## VTa2CN2 (P3m1, #156)
SCAN results
remark: doubtful: it includes the strain energy of another functional's geometry
heat of formation: -0.93 eV atom⁻¹

## TiRh (R-3m, #166)
revPBE results
heat of formation: -0.49 eV atom⁻¹
experiment: TiRh (phase not stated): formation enthalpy = -143 kJ/mol (calorimetry at 1400 K, high-temperature mixing calorimetry)

## kesterite-type copper zinc tin sulfide
r²SCAN results
heat of formation: -0.58 eV atom⁻¹
experiment: formation enthalpy = -467.6 kJ/mol

## boron thiophosphate (I222, #23)
PBEsol+D3 results
remark: doubtful: it includes the strain energy of another functional's geometry
heat of formation: -0.38 eV atom⁻¹

## Cu2TiSnO6 (R3, #146)
PBEsol results
heat of formation: -1.57 eV atom⁻¹

## Pd3Ni3GeSi2 (Pm)
PBEsol results
heat of formation: -0.60 eV atom⁻¹

## TiTaNbAl9 (Fmm2, #42)
PET-OMat-S (machine-learned potential) results
heat of formation: -0.38 eV atom⁻¹

## B1 strontia
PBEsol results
heat of formation: -2.83 eV atom⁻¹
experiment: formation enthalpy = -592 kJ/mol (298 K, Kubaschewski thermochemical tables)

## SrCaF4 (P4/mmm)
rSCAN results
remark: doubtful: it includes the strain energy of another functional's geometry
heat of formation: -4.22 eV atom⁻¹

## ZrVTe8 (P422)
PBE results
remark: doubtful: it includes the strain energy of another functional's geometry
heat of formation: -0.35 eV atom⁻¹

## Be2YNbSi2 (P-3m1, #164)
LDA results
remark: doubtful: it includes the strain energy of another functional's geometry
heat of formation: -0.60 eV atom⁻¹

## TbFe4B4 (P42/n, #86)
PBE results
heat of formation: -0.48 eV atom⁻¹

## Ba2PbHfO6 (P4/mmm)
PBE results
heat of formation: -2.49 eV atom⁻¹

## InAl4GaN6 (P3m1, #156)
PBEsol results
remark: doubtful: it includes the strain energy of another functional's geometry
heat of formation: -1.05 eV atom⁻¹

## MnCo4Ni3 (P-4m2, #115)
PBE results
remark: doubtful: it includes the strain energy of another functional's geometry
heat of formation: -0.01 eV atom⁻¹

## Ca2LaNbO6 (Pmm2, #25)
PBEsol results
heat of formation: -2.94 eV atom⁻¹